Simulation summary

Ba2CaB2O6 (R-3m) / HSE06@PBE / theoretical band gap 6.0 eV
AgHfNbC (P2/m) / PBEsol / theoretical band gap 0.0 eV
Pd2Si3 (P63/mmc), same cell size and shape as Pd2Ge3 / HSE06 / theoretical band gap 0.0 eV
Pb2SnTiO6 (P4mm) / HSE06 / theoretical band gap 3.4 eV
FeNi2B (Pnma) / SOGGA / theoretical band gap 0.0 eV
Y3CoAl3Si2 (P-62m) / N12 / theoretical band gap 0.0 eV
IrRu (P-3m1) / PBEsol / theoretical band gap 0.0 eV
Ta3TiC2Si2 (P3m1) / PBEsol / theoretical band gap 0.0 eV
ordered HfPtS1.5Se2.5 (P3m1) / HSE12s / theoretical band gap 0.8 eV
CsBrF2 (R-3m) / DD-RSH-CAM / theoretical band gap 8.1 eV
Li3NbS2Se2 (Cmm2), -0.8% biaxial strain in the (100) plane / PBEsol+DMFT / theoretical band gap 2.7 eV
Cs4Hg4Tl4BiSb3 (R3m), same cell size and shape as Cs4Na4Tl4BiSb3 / HSE06 / theoretical band gap 0.0 eV
Ti2V3N5 (P-6m2) / N12-SX / theoretical band gap 0.0 eV
ordered Mg0.25Zn0.75Se0.25Te0.75 (P3m1), same cell size and shape as MgCd3SeTe3 / HSE06 / theoretical band gap 1.2 eV
Ta2Mo2AgCu3 (P4mm) / LDA / theoretical band gap 0.0 eV
fergusonite GdNbO4, under biaxial strain of +1% in the (001) plane / HSE06 (remark: doubtful: the k-points may have missed a band edge, or a crossing of bands) / theoretical band gap 5.2 eV [expt.: GdNbO4 (C2/c): optical gap = 4.93 eV (from a fit that allows for excitons, at an unstated temperature, by diffuse reflectance, on a powder)]